First-principles data

Task: estimate the r2SCAN result for Lu_Y (next to 2 As and 4 Se) in cubic Y₄AsSe₃ in Pm-3m (1 in 16) (remark: doubtful: it includes the strain energy of another functional's geometry).
Answer: substitutional energy 0.42 eV

Q: What does HSE06 give for Cu_Mg in cubic MgFe₂ in Fd-3m (1 in 8) (remark: doubtful: it includes the strain energy of another functional's geometry)?
A: The substitutional energy is 0.19 eV.

Q: What does r2SCAN give for the (11-20) facet of rhombohedral KIrS₂ in R3m (9.2 Å film)?
A: The surface energy σ is 0.94 J/m^2.

Q: What does HSE06 give for Y2MnGa3 in P63/mmc?
A: The E_f is -0.58 eV/atom.

Task: estimate the HISS result for Y substituting for La (14-fold site) in La3Ir2 in R-3 (1 in 18).
Answer: density of states within about 0.4 eV of the Fermi energy 0.620 states/eV per atom

Task: estimate the HSE06 result for the (11-20) facet of rhombohedral Ba₂Pd₆AlSb in R-3m (10.3 Å film) (remark: doubtful: it includes the strain energy of another functional's geometry).
Answer: surface energy σ 0.82 J/m^2

Q: What does PET-OMAD-S (machine-learned potential) give for tetragonal BaMgGaSn₂ in I-4m2 (remark: without LO-TO splitting)?
A: The highest Γ-point phonon frequency is 219 cm⁻¹.

Q: What does MACE-MPA-0+D3(BJ) (machine-learned potential) give for Sn_Hg in cubic mercury telluride in F-43m (1 in 16)?
A: The substitutional energy is 0.56 eV.

When MgMoO4 (C2/m) is measured, the optical gap is 4.97 eV (the energy at which the edge's Urbach tails converge, from 100 to 500 K, by optical absorption, on a single crystal).
Task: estimate the MS0 result for wolframite-type magnesium molybdate.
Answer: calculated largest spacing between adjacent energy levels near the Fermi level 2.880 eV and calculated HOMO-LUMO gap 2.880 eV

Task: estimate the MS-B86bl result for the (101) facet of tetragonal Ti₅Sb₃ in I4/mcm (7.2 Å film) (remark: doubtful: it includes the strain energy of another functional's geometry).
Answer: surface energy σ 1.08 J/m^2

Q: What does PBEsol give for the (110) facet of Heusler MnPd₂Sn (6.7 Å film)?
A: The surface energy σ is 1.25 J/m^2.

Task: estimate the TASK result for Mn_Si in CdI2-type silicon disulfide in P-3m1 (1 in 9).
Answer: total magnetic moment per cell 3 μ_B and largest local magnetic moment (spin contribution) 3.373 μ_B

Q: What does PBEsol give for monoclinic Ni₇Zn₃ in C2/m?
A: The lattice parameter along the a axis is 12.72 Å, the b-axis lattice constant is 3.584 Å, the c is 4.969 Å and the lattice parameter β (conventional cell) is 103.8 °.

Q: What does optPBE-vdW give for neutral Hᵢ in tetragonal Sr₄CaS₅ in I4/mmm (30-atom cell)?
A: The total magnetic moment per cell is 1 μ_B.

Task: estimate the BEEF-vdW result for neutral Nᵢ in tetragonal PdGa₅ in I4/mcm (24-atom cell, Pd-rich) (remark: doubtful: it includes the strain energy of another functional's geometry).
Answer: formation energy E_f 1.23 eV

Q: What does HSE06+D3 give for an ultrathin sheet of trigonal Li₂PdBr₆ in P-31m (4 layers)?
A: The average nearest-neighbor distance is 2.513 Å, the out-of-plane distance between the outermost atoms is 21.78 Å and the average layer-to-layer distance is 6.300 Å.